monoclinic MgCaP2O7 (No. 5); DFT-r2SCAN; cell volume per atom: 11.6 Å³ per atom
trigonal sodium lutetium zinc germanide Na2LuZn3Ge3 (No. 156); DFT-r2SCAN; cell volume per atom: 19.8 Å³ per atom
trigonal Sr2BH4I3 (No. 156); DFT (LDA); ρ: 4.19 g/cm3
NaBiTi2O6 (P4mm); DFT-HSE06; calculated energy band gap: 3.14 eV [measured: Bi0.5Na0.5TiO3 (rhombohedral perovskite, R3c): band gap = 3.07 eV (powder, UV-vis absorption)]
orthorhombic cesium hafnium fluoride CsHfF5 (No. 38); DFT-r2SCAN; ρ: 5.34 g/cm3
tetragonal MgAs2O4 (No. 135); DFT-r2SCAN; ρ: 4.04 g/cm3; energy above the convex hull of competing phases: -29 meV/atom; cohesive energy (E_coh): 4.51 eV atom⁻¹
hexagonal SrCsHTe (No. 187), element: Sr; PBEsol, harmonic; PBEsol frequency of the lowest zone-center optical mode (imaginary shown as negative): 50 cm-1; highest Γ-point phonon frequency without LO-TO splitting (PBEsol): 764 cm-1; lowest phonon frequency at cell-doubling q-points (PBEsol, negative if imaginary): 31 cm-1; most negative imaginary-mode wavenumber calculated with the PBEsol functional (0 if none): 0 cm-1; maximum lattice vibrational frequency at the PBEsol level: 965 cm-1; ⟨ωph⟩ from PBEsol: 214 cm-1
monoclinic calcium thorium sulfide Ca2ThS3 (No. 12); DFT-r2SCAN; formation energy per atom: -2.21 eV atom⁻¹